DFT results

Co2 Mn1 Sn1 (space group P4/mmm) / HSE03 / magnetic moment per atom: 1.73 Bohr magnetons per atom [expt.: Co2 Mn1 Sn1 (Fm-3m): saturation moment per atom 1.27 μB (saturation magnetisation)]
Cd4 Co1 Cu3 (space group P4/mmm) / r²SCAN-L / magnetic moment per atom: 0.17 Bohr magnetons per atom
Mg1 Mn1 Se2 (space group P4/mmm), 3 + 3 superlattice / MVS (remark: not the ground state) / magnetic moment per atom: 1.25 Bohr magnetons per atom
MnCo2Ga4 (space group P4/mmm) / DFT (LDA) / magnetic moment per atom: 0.19 Bohr magnetons per atom
CoIrAl2 (space group P4/mmm), 2 + 2 superlattice / DFT-PBEsol / magnetic moment per atom: 0.05 Bohr magnetons per atom
Mn1 Ni6 Sn1 (space group P4/mmm), 2 + 2 superlattice / DFT-PBEsol / magnetic moment per atom: 0.58 Bohr magnetons per atom
L21 MnCo$_2$Al / WC / magnetic moment per atom: 1.00 Bohr magnetons per atom [expt.: saturation moment per atom 0.99 μB (polycrystal, 5 K, SQUID magnetometry)]
Co3 Ge4 Ru1 Y2 (space group P$\bar{4}$m2) / DFT-PBEsol / magnetic moment per atom: 0.06 Bohr magnetons per atom
Co4 Fe1 W1 (space group F$\bar{4}$3m) / DFT-PBEsol / magnetic moment per atom: 0.84 Bohr magnetons per atom
Co4 Ge1 Mn2 Si1 (space group P4/mmm), 1 + 1 superlattice / DFT (r2SCAN) / magnetic moment per atom: 1.25 Bohr magnetons per atom
zircon-type LuCrO$_4$ / hybrid DFT (HSE06) / magnetic moment per atom: 0.17 Bohr magnetons per atom
Li1 Se2 Sm1 (space group R$\bar{3}$m) / MVS / magnetic moment per atom: 1.25 Bohr magnetons per atom